| formula | symmetry | system | method | θD from elastic constants [K] | observed |
|---|---|---|---|---|---|
| trigonal TiSiC2 | P3m1, #156 | - | DFT (PBEsol) | 686.0 | - |
| wurtzite gallium nitride | - | (0001)-plane biaxial strain: -2% | DFT (PBEsol) | 616.9 | unstrained GaN (P63mc): Debye temperature 608 K |
| cubic ordered Cs0.25Na0.75I | Pm-3m, #221 | - | DFT (PBEsol) | 127.0 | - |
| hcp hafnium | - | - | DFT (PBE) | 243.3 | Debye temperature 256 K (hcp) |
| tetragonal B3N2P | I-4m2, #119 | - | DFT (PBEsol) | 1449 | - |
| RuPtAgGa | F-43m | - | DFT (PBEsol) | 258.2 | - |
| Hf3AlB8 | P6/mmm | - | PET-OMAD-S (machine-learned potential) | 673.3 | - |
| hexagonal Ru3Cu | P-6m2, #187 | - | DFT (PBEsol) | 479.4 | - |
| tetragonal Ru2RhPt | I4/mmm, #139 | - | DFT (PBEsol) | 493.5 | - |
| zinc-blende germanium carbide | - | - | DFT-LDA | 740.8 | - |
| AlB2-type zirconium diboride | - | - | DFT (PBEsol) | 946.6 | Debye temperature 910 K |
| tetragonal ordered Hf0.5Zr0.5N | P4/mmm, #123 | - | DFT (PBEsol) | 573.6 | - |
| MgSc3B8 | P6/mmm | - | DFT (PBEsol) | 1104 | - |
| tetragonal NbMo2 | I4/mmm, #139 | - | DFT (PBEsol) | 430.7 | - |
| tetragonal MgHg2S3 | I-4m2, #119 | - | DFT (PBEsol) | 192.4 | - |
| tetragonal Al2Ir | P4/mmm, #123 | - | PET-OMAD-S (machine-learned potential) | 396.5 | - |